rev-vdW-DF2 predicts that P substituting for Te (site 1 of 3) in WMoSeTe3 (P3m1) (1 in 12) has an a of 3.465 Å, a cell length c of 13.63 Å, a doped-site bond distance d_avg, averaged over the 3 nearest neighbours of 2.399 Å and a volume change per atom of -2.012 %.
r2SCAN gives TaWSi₄ (Cmmm) an a of 4.582 Å, a unit cell dimension b of 7.958 Å and a cell length c of 4.583 Å.
PBEsol predicts that In₅AlSb₆ (Pmm2) has an a of 4.564 Å, a unit cell dimension b of 13.72 Å and a cell length c of 6.452 Å.
r2SCAN predicts that In_Mo (site 1 of 3) in TiMoN₂ (P6̄) (1/9 substitution) has an a of 5.102 Å, a cell length c of 5.711 Å, a doped-site bond distance d_avg, averaged over the 6 nearest neighbours of 2.231 Å and a volume change per atom of 1.837 %.
PBEsol gives F substituting for O (site 5 of 6) in HfZr3O8 (Pmm2) (1 in 16) an a of 3.406 Å, a unit cell dimension b of 7.693 Å, a cell length c of 5.137 Å, a doped-site bond distance d_avg, averaged over the 2 nearest neighbours of 2.213 Å and a volume change per atom of 1.774 %.
PBEsol gives Tl₃SbS₃ (R3m) an a of 9.374 Å and a cell length c of 7.368 Å. As measured, it has a = 9.519, c = 7.364 Å (diffraction).
r2SCAN predicts that S_N (site 3 of 6) in HfZr₄TiN₆ (Cm) (1/18 substitution) has an a of 12.27 Å, a unit cell dimension b of 3.167 Å, a cell length c of 7.770 Å, a doped-site bond distance d_avg, averaged over the 6 nearest neighbours of 2.445 Å and a volume change per atom of 2.915 %.
r2SCAN predicts that Ta_Nb in TiNbN₂ (I4₁/amd) (dopant: Ta, 10%) (remark: doubtful: the cells may differ in a second way, such as a distortion that only some of them made, so their differences needn't come from the stated change) has an a of 4.344 Å, a cell length c of 8.623 Å and a doped-site bond distance d_avg, averaged over the 6 nearest neighbours of 2.132 Å.
PBEsol predicts that As substituting for Ge (next to 3 Ge and 1 Si) in Ge2Si (P3m1) (under +4.5% of biaxial strain in the (0001) plane ({111} on the underlying cubic axes), 6.25% As) has an a of 4.138 Å, a cell length c of 9.466 Å, a doped-site bond distance d_avg, averaged over the 4 nearest neighbours of 2.528 Å and a volume change per atom of -0.519 %.
PBE predicts that Cl_Te (3-fold site) in SnGe₂SeTe₂ (P3m1) (1/8 substitution) has an a of 4.217 Å, a cell length c of 11.00 Å, a doped-site bond distance d_avg, averaged over the 3 nearest neighbours of 2.864 Å and a volume change per atom of -0.714 %.
PBE+D3(BJ) predicts that a vanadium atom occupying a Mo lattice site (next to 3 S and 3 Se) in Mo₂SSe₂Te (P3m1) (dopant: V, 8.33%) has an a of 3.300 Å, a cell length c of 25.33 Å, a doped-site bond distance d_avg, averaged over the 6 nearest neighbours of 2.429 Å and a volume change per atom of -0.598 %.
PBE gives In_Al in Sc₃Al₂N₅ (R3̄m) (1/8 substitution) an a of 3.108 Å, a cell length c of 37.88 Å, a doped-site bond distance d_avg, averaged over the 6 nearest neighbours of 2.247 Å and a volume change per atom of 2.399 %.
PBE predicts that Zn_Ga (site 2 of 4) in InGa₄PAs₄ (Cm) (dopant: Zn, 25%) has an a of 13.53 Å, a unit cell dimension b of 4.051 Å, a cell length c of 10.04 Å, a doped-site bond distance d_avg, averaged over the 4 nearest neighbours of 2.440 Å and a volume change per atom of -0.774 %.
r2SCAN predicts that Te_Cl in orthorhombic CaCl₂ (Pnnm) (1/16 substitution) has an a of 6.286 Å, a unit cell dimension b of 6.581 Å, a cell length c of 4.183 Å, a doped-site bond distance d_avg, averaged over the 3 nearest neighbours of 3.071 Å and a volume change per atom of 2.318 %.
PBEsol gives In₄AlP₃Sb₂ (R3m) an a of 4.284 Å, a cell length c of 52.53 Å, a theoretical density of 4.910 g cm⁻³, a mean NN distance of 2.546 Å and a minimum interatomic distance of 2.364 Å.
PBE gives Al_Si (site 2 of 2) in YSi₂NbO₈ (I4̄) (1/4 substitution) an a of 4.826 Å, a cell length c of 10.64 Å, a doped-site bond distance d_avg, averaged over the 4 nearest neighbours of 1.808 Å and a volume change per atom of 1.094 %.
PBEsol gives C_N (next to 2 Ge and 2 Si) in Ge₃Si₃N₈ (R3̄m) (dopant: C, 3.12%) an a of 5.649 Å, a cell length c of 13.88 Å, a doped-site bond distance d_avg, averaged over the 4 nearest neighbours of 1.932 Å and a volume change per atom of 0.547 %.
r2SCAN gives InAlO₃ (Cm) an a of 12.07 Å, a unit cell dimension b of 3.135 Å and a cell length c of 5.908 Å.
r2SCAN+D3(BJ) gives HfTiS₂Se₂ (P3m1) an a of 3.595 Å and a cell length c of 11.87 Å.
PBEsol predicts that NbMoN₂ (Pmm2) has an a of 2.836 Å, a unit cell dimension b of 2.890 Å and a cell length c of 5.007 Å.
r2SCAN predicts that Sc2InGa2N5 (R3m) has an a of 3.154 Å and a cell length c of 37.91 Å.
PBEsol gives B_C (site 2 of 2) in ζ-Nb₄C₃ (1/12 substitution) an a of 3.124 Å, a cell length c of 30.51 Å, a doped-site bond distance d_avg, averaged over the 6 nearest neighbours of 2.256 Å and a volume change per atom of 0.524 %.
LDA predicts that As_Ge (site 3 of 4) in SiGe (Pmm2) (1/12 substitution) has an a of 3.903 Å, a unit cell dimension b of 11.72 Å, a cell length c of 5.464 Å, a doped-site bond distance d_avg, averaged over the 4 nearest neighbours of 2.447 Å and a volume change per atom of 0.179 %.
LDA gives Ge_In (site 2 of 4) in ScIn₄GaN₆ (P3m1) (1/12 substitution) an a of 3.439 Å, a cell length c of 16.40 Å, a doped-site bond distance d_avg, averaged over the 4 nearest neighbours of 1.885 Å and a volume change per atom of -1.578 %.
r2SCAN+D3(BJ) gives Cl_S in NbMoS₂Se₂ (P6̄m2) (1/8 substitution) an a of 3.311 Å, a cell length c of 12.59 Å, a doped-site bond distance d_avg, averaged over the 3 nearest neighbours of 2.574 Å and a volume change per atom of 0.266 %.
PBEsol predicts that NiBi₂TiS₆ (R3) (remark: not the ground state) has an a of 6.556 Å and a cell length c of 16.40 Å.
PBE gives a vanadium atom occupying a W lattice site in WSiC₂ (R3m) (1/7 substitution) an a of 3.112 Å, a cell length c of 16.72 Å, a doped-site bond distance d_avg, averaged over the 4 nearest neighbours of 2.005 Å and a volume change per atom of -0.724 %.
rev-vdW-DF2 predicts that WMoTe₄ (P6̄m2) has an a of 3.534 Å and a cell length c of 14.09 Å.
PBE predicts that BaZnBO3F (P-6) has an a of 5.111 Å, a cell length c of 4.355 Å, a theoretical density of 4.727 g cm⁻³, a mean NN distance of 1.789 Å and a mean interatomic distance between zinc and its 5 nearest neighbouring atoms of 2.054 Å. As measured, it has a = 5.066, c = 4.28 Å (diffraction).
r2SCAN gives Cl_C (next to 6 Ta) in Ta₃TiC₄ (Pm3̄m) (1/16 substitution) an a of 4.487 Å, a doped-site bond distance d_avg, averaged over the 6 nearest neighbours of 2.489 Å and a volume change per atom of 3.716 %.
r2SCAN predicts that Cd_Sn (site 1 of 2) in Ag₅HgSn₂ (Pm) (1/8 substitution) has an a of 5.332 Å, a unit cell dimension b of 4.828 Å, a cell length c of 6.065 Å, a doped-site bond distance d_avg, averaged over the 12 nearest neighbours of 2.993 Å and a volume change per atom of -0.855 %.
PBE predicts that Sn_In (next to 1 As and 3 P) in In₂AlPAs₂ (P3m1) (1/8 substitution) has an a of 4.235 Å, a cell length c of 10.35 Å, a doped-site bond distance d_avg, averaged over the 4 nearest neighbours of 2.635 Å and a volume change per atom of 1.425 %.